First-principles data

With DFT-r2SCAN, we obtain for Cd3Mg4O7 (Imm2) (-0.5% uniaxial strain along [010]) a lattice constant a of 3.338 Å, a lattice constant b of 23.47 Å, a lattice constant c of 4.853 Å, a density of 4.774 g/cm³, a mean distance to the nearest neighbour of 2.017 Å and a shortest distance from Cd to its first shell of neighbours of 2.193 Å.

With DFT-PBEsol, we obtain for trirutile-type MgTa2O6 (-1.6% strain applied along the [001] axis) a lattice constant a of 4.751 Å, a lattice constant c of 9.034 Å, a density of 7.855 g/cm³, a mean distance to the nearest neighbour of 1.984 Å, a shortest distance from Mg to its first shell of neighbours of 2.080 Å and a longest distance from Mg to its first shell of neighbours of 2.084 Å. Measurements on unstrained MgTa2O6 (trirutile, P42/mnm) find a = 4.713, c = 9.187 Å.

Calculations on LaCuS2 (P21/c, monoclinic) (at 8 GPa) with DFT-PBEsol yield a lattice constant a of 6.168 Å, a lattice constant b of 7.120 Å, a lattice constant c of 6.662 Å, a density of 6.106 g/cm³, a mean distance to the nearest neighbour of 2.392 Å and a shortest distance from S to its first shell of neighbours of 2.242 Å. When LaCuS2 (monoclinic, P21/c) at ambient pressure is measured, the density is 5.3 g/cm³ (single crystal, X-ray density). When LaCuS2 (P21/c) is measured, a = 6.619, b = 7.31, c = 6.926 Å (diffraction, on the paper's own axes).

With DFT-PBE, we obtain for Cu2O (Pn-3m, cubic) a lattice constant a of 4.322 Å, a density of 5.888 g/cm³ and a mean distance to the nearest neighbour of 1.871 Å. When it is measured, a = 4.27 Å (cuprite, 299 K) and the density is 6.104 g/cm³ (cuprite, X-ray density from cell volume, diffraction).